Ti2FeRh9 [P4/mmm] was studied in r2SCAN, where its cell volume per atom equals 13.8 A^3/atom.
Within r2SCAN, Mg₄Pd₂InAl intermetallic [P6̄m2, #187] is found to have a cell volume per atom of 18.9 A^3/atom.
Within r2SCAN, AcBrN₂Pu [P2₁/m, #11] is found to have a cell volume per atom of 24.4 A^3/atom.
In experiments on CaMnSi (P4/nmm), the volume is 20.81 Å³/atom (diffraction). Within r2SCAN, CaMnSi [P4/nmm] is found to have a cell volume per atom of 20.7 A^3/atom.
C₁₈H₂₂N₄O₆ [P1̄, #2] was studied in r2SCAN+rVV10, where its cell volume per atom equals 8.6 A^3/atom.
AsNiP [P2₁3, #198] was studied in r2SCAN, where its cell volume per atom equals 14.6 A^3/atom.
Within r2SCAN, ScNpMoO₆ (scandium neptunium molybdenum oxide) [P4₂nm, #102] is found to have a cell volume per atom of 12.8 A^3/atom.
Within r2SCAN, Rb₂BaTa₂O₇ (rubidium barium tantalum oxide) [I4/mmm, #139] is found to have a cell volume per atom of 15.4 A^3/atom.
Within r2SCAN+U, Rb3Y3NpO8 [R-3m] is found to have a cell volume per atom of 18.5 A^3/atom.
Within r2SCAN, W₂Rh₃Pt₃ intermetallic [Pm, #6] is found to have a cell volume per atom of 14.7 A^3/atom.
Within r2SCAN, Sc₂CoSn₆ intermetallic [Cmmm, #65] is found to have a cell volume per atom of 22.3 A^3/atom.
Within r2SCAN, Fe₂RhIr₃ intermetallic [Cmcm, #63] is found to have a cell volume per atom of 13.6 A^3/atom.